Simulation summary

Formula, Space group, Theory, Energy of formation [eV/atom], expt.
TiMn2B4, Immm, r²SCAN, -0.71, -
Si3Cl4F4, Cc, r2SCAN+rVV10, -2.17, -
KWSbO6, Imma, r²SCAN, -2.06, -
AgInTe2, Pmc21, r2SCAN+rVV10, -0.32, "AgInTe2 (I-42d): formation enthalpy = -115 kJ/mol (at 298 K, by electromotive force measurements)"
PbSn, P4/mmm, PBEsol, 0.02, -
ordered Ga0.75Al0.25, Cm, r²SCAN, 0.02, -
LiBH4, P212121, r²SCAN, -0.36, LiBH4 (Pnma): formation enthalpy = -0.3296 eV/atom (298 K)
Ag2WS4, I-42m, r2SCAN+rVV10, -0.34, -
NaReSiO6, I-4, r²SCAN, -2.08, -
Na5CaSnSb, Pmm2, r2SCAN+rVV10, -0.47, -
Ta2Ru3RhB4, P1, r²SCAN, -0.55, -
Zn2Mo3O8, P213, r²SCAN, -1.91, -
ThNBr, P4/nmm, rev-vdW-DF2, -2.07, -
LiAgAs2Te4, C2/m, r2SCAN+rVV10, -0.20, -
HgPb2P2, P-3m1, r²SCAN, 0.02, -
β-TeO2, -, r2SCAN+rVV10, -1.11, formation enthalpy = -323 kJ/mol (orthorhombic)
CsLiO, P21/c, r²SCAN, -1.52, -
Na4H3, R-3m, r2SCAN+rVV10, -0.22, -
monoclinic GeAs, -, optB86b-vdW, -0.04, -
EuCl5, Cmmm, r2SCAN+rVV10, -1.55, -
ZnFeInO4, R3m, r²SCAN, -1.72, -
Ba2InGaO5, Imma, r²SCAN, -2.47, -
BiTaS2, P63/mmc, r2SCAN+rVV10, -0.93, -
Sb2SiS2F6, C2, r2SCAN+rVV10, -2.20, -